Computed values

Q: What does PET-OMat-S (machine-learned potential) give for BiLi4Mg3 (No. 229)?
A: The bulk modulus is 28 GPa.

Q: What does GGA-PBEsol give for ordered Zn0.5Cd0.5O (No. 115)?
A: The bulk modulus is 123 GPa.

Q: What does WC give for KLaO6Ti2 (No. 225)?
A: The bulk modulus is 197 GPa.

Q: What does PET-OMat-S (machine-learned potential) give for CCrMoN (No. 156)?
A: The bulk modulus is 302 GPa.

Task: estimate the PET-OMAD-S (machine-learned potential) result for C2Ge3Si4Sn (No. 8).
Answer: bulk modulus 101 GPa

Q: What does PET-OMAD-S (machine-learned potential) give for CsTlClBr (P4mm)?
A: The bulk modulus is 12 GPa.

Task: estimate the PET-OMAD-S (machine-learned potential) result for Li2Ga2SeS3 (Cm).
Answer: bulk modulus 41 GPa

Task: estimate the PET-MAD-S 1.6 (machine-learned potential) result for C5MoNbSi3 (No. 8).
Answer: bulk modulus 191 GPa

Task: estimate the GGA-PBEsol result for Fe5Co4Ni (P4/mmm).
Answer: bulk modulus 210 GPa

Q: What does GGA-PBEsol give for Be9Ga2Mg (No. 189)?
A: The bulk modulus is 85 GPa.

Task: estimate the MACE-MPA-0 (machine-learned potential) result for Al9Mo2TaTi4 (No. 47).
Answer: bulk modulus 158 GPa

Task: estimate the PET-MAD-S 1.6 (machine-learned potential) result for In2Al2As3Sb (Pm).
Answer: bulk modulus 58 GPa

Q: What does PET-OMat-S (machine-learned potential) give for CdMgSSe (Pmm2)?
A: The bulk modulus is 49 GPa.

Q: What does GGA-PBEsol give for CsRbZrF6 (P3m1)?
A: The bulk modulus is 23 GPa.

Task: estimate the PET-OMat-S (machine-learned potential) result for Ge3Mo8Si3Ta2 (No. 5).
Answer: bulk modulus 210 GPa

Task: estimate the PBEsol+D3(BJ) result for zincblende CdS.
Answer: bulk modulus 73 GPa
In the lab, CdS (P63mc) shows a bulk modulus of 62 GPa.

Task: estimate the PET-OMat-S (machine-learned potential) result for HfSi8Ta2Ti4V (No. 65).
Answer: bulk modulus 142 GPa

Task: estimate the GGA-PBE result for Cs2KScH6 (Fm-3m).
Answer: bulk modulus 17 GPa

Task: estimate the PET-OMAD-S (machine-learned potential) result for Mg6P2SbAs (C2/m).
Answer: bulk modulus 50 GPa

Q: What does SevenNet-l3i5+D3(BJ) (machine-learned potential) give for GeMg4N8Si3 (No. 1)?
A: The bulk modulus is 172 GPa.

Q: What does LDA give for PbCdSeTe (R3m)?
A: The bulk modulus is 60 GPa.

Q: What does PET-MAD-S 1.6 (machine-learned potential) give for WMoSi4 (Cmme)?
A: The bulk modulus is 196 GPa.

Task: estimate the LAK result for Sc3InN4 (Pm-3m).
Answer: bulk modulus 201 GPa

Q: What does PET-OMat-S (machine-learned potential) give for TiCo (P4/mmm)?
A: The bulk modulus is 147 GPa.
In experiments on TiCo (Pm-3m), the bulk modulus is 154 GPa.